PET-OMAD-S (machine-learned potential) gives hcp Sc [P6<sub>3</sub>/mmc, No. 194] a B<sub>0</sub> of 48 GPa. Measurements on it find a bulk modulus of 56 GPa (polycrystal, 298 K).

Stillinger-Weber (force field) gives wurtzite ZnSe [P63mc] (at 1 GPa) an atomic volume of 22.4 Å³ per atom. In experiments on ZnSe (P63mc) at ambient pressure, the volume is 22.39 Å³/atom (diffraction).

DFT (PBEsol) gives Al4P3As [P-4m2] (on the lattice of Ga4P3As) (remark: without LO-TO splitting) an ω<sub>max</sub>(Γ) of 464 cm-1.

DFT (PBE) predicts that ZnSiN<sub>2</sub> [R3m, No. 160] (+1.5% biaxial strain in the (11-20) plane) has an elastic strain energy of 5.153 meV atom⁻¹ and a mean in-plane stress σ<sub>∥</sub> (positive = tensile) of 4.991 GPa.

DFT (PBEsol) gives TiW<sub>2</sub> [I4/mmm, No. 139] a formation enthalpy of -0.06 eV/atom.

DFT (r2SCAN) predicts that InAlPSb [P3m1, No. 156] has a theoretical band gap E<sub>g</sub> of 0.45 eV.

GLLB-SC gives MgZnSSe [Pmm2, No. 25] an effective mass of electrons of 0.22 m₀.

DFT (LDA) gives GaAs (-2.4% uniaxial strain along [110]) an elastic strain energy of 4.993 meV atom⁻¹ and a uniaxial tensile stress (negative in compression) of -3.045 GPa.

DFT (LDA) gives W<sub>2</sub>CSi [Pmm2, No. 25] a formation enthalpy of 0.07 eV/atom.

DFT (PBEsol) gives Sc<sub>2</sub>AlN<sub>3</sub> [I4/mmm, No. 139] (+3% uniaxial strain along [001]) a theoretical band gap E<sub>g</sub> of 0.23 eV.

PBEsol+D3(BJ) gives NaInO<sub>2</sub> [R-3m, No. 166] an effective mass of electrons of 0.27 m₀.

DFT (r2SCAN) predicts that β-LiAl [Fd-3m] has a room-temperature resistivity of 39.3 μΩ·cm. Experiment gives it a resistivity of 27 μΩ cm (295 K).